## CdZn4S4Se (Imm2)
HISS+SOC results
calculated lowest direct bandgap: 3.070 eV

## cubic Ag2AlTi (Fm-3m)
PBEsol results
V/N: 16.1 Å3/atom

## InB2AlSb4 (R3m)
HSE06 results
calculated Eg: 0.00 eV

## tetragonal FeNiZr4 (P4/mmm)
PBEsol results
remark: without LO-TO splitting
top zone-centre optical mode: 224 1/cm

## orthorhombic Mn2SiSnY (Cmcm)
r2SCAN results
remark: doubtful: the cells may be in different spin or electronic states, so their differences needn't come from the stated change
V/N: 19.7 Å3/atom

## monoclinic ScSe2Y (Cm)
SCAN results
calculated Eg: 0.00 eV

## orthorhombic Ba2O3Zn (Immm)
HSE06 results
calculated lowest direct bandgap: 3.637 eV

## delafossite CuGaO2 (R-3m), +1.6% uniaxial strain along [0001]
r2SCAN results
V/N: 11.0 Å3/atom
experimental value: unstrained CuGaO2 (R-3m): volume = 11.32 Å³/atom (diffraction)

## hexagonal CoCN2 (cobalt cyanamide) (P63/mmc)
AM05 results
V/N: 8.5 Å3/atom

## B2 MnNi, under uniaxial strain of +4.5% in the [111] direction
MACE-MPA-0 (machine-learned potential) results
strain energy per atom: 19.93 meV per atom
σ_uniaxial (tensile > 0): 10.56 GPa

## tetragonal Cu2HgO4 (I41/amd), same cell size and shape as Cu2ZnO4
HSE06 results
calculated Eg: 1.68 eV

## orthorhombic ClCsF2 (Pnnm)
PET-MAD-S 1.6 (machine-learned potential) results
bulk modulus: 13 GPa